We ran PBEsol on the potassium lithium ytterbium sulfide K₂LiYb₃S₆ (#12) and found that its average volume per atom is 23.1 Å³/atom. When ordered Cd₀.₇₅Hg₀.₂₅Te (#221) is calculated with MS-PBEl, the average volume per atom is 27.9 Å³/atom. When CoAuCuBi3 (P-3m1) (-0.8% biaxial strain in the (11-20) plane) is calculated with r2SCAN, the average volume per atom is 21.7 Å³/atom. When As₃CdCsO₆ (#146) is calculated with r2SCAN, the average volume per atom is 20.1 Å³/atom. When BC₃Ta₃ (#44) is calculated with PBEsol, the average volume per atom is 10.3 Å³/atom. We ran PBEsol on CmPt2 (Fd-3m) (at 3 GPa) and found that its average volume per atom is 18.2 Å³/atom. We ran SevenNet-l3i5 (machine-learned potential) on ZrPt₆Ag intermetallic (#65) (Cmmm-type ordering) and found that its average volume per atom is 16.4 Å³/atom. When Rh₇Ag intermetallic (#225) (-1.2% biaxial strain parallel to (001)) is calculated with r2SCAN, the average volume per atom is 13.9 Å³/atom. When the aluminum sulfide Al₃S₄ (#215) is calculated with PBEsol, the average volume per atom is 19.7 Å³/atom. We ran SevenNet-l3i5 (machine-learned potential) on Sc3Y2Ga2N7 (R3m) (-1.2% biaxial strain in the (0001) plane) and found that its average volume per atom is 11.8 Å³/atom. When Ba₂Ga₇Sn intermetallic (#115) is calculated with optPBE-vdW, the average volume per atom is 24.7 Å³/atom. We ran LDA on BaFSbTe₂ (#123) and found that its average volume per atom is 29.8 Å³/atom. We ran vdW-DF2 on the cesium rubidium magnesium iodide CsRbMgI₄ (#65) and found that its average volume per atom is 47.0 Å³/atom. We ran PBEsol on Au8InSn2 (C2/m) (-2.25% biaxial strain in the (001) plane) and found that its average volume per atom is 18.6 Å³/atom. When RuO4 (C2/c) (-1% biaxial strain in the (001) plane) is calculated with rev-vdW-DF2, the average volume per atom is 15.1 Å³/atom. When C₁₂H₁₄Ru (#19) (external pressure of 3 GPa) is calculated with HSE06+D3(BJ), the average volume per atom is 7.3 Å³/atom. As measured, C12H14Ru (P212121) at ambient pressure has a volume of 8.68 Å³/atom (100 K, diffraction).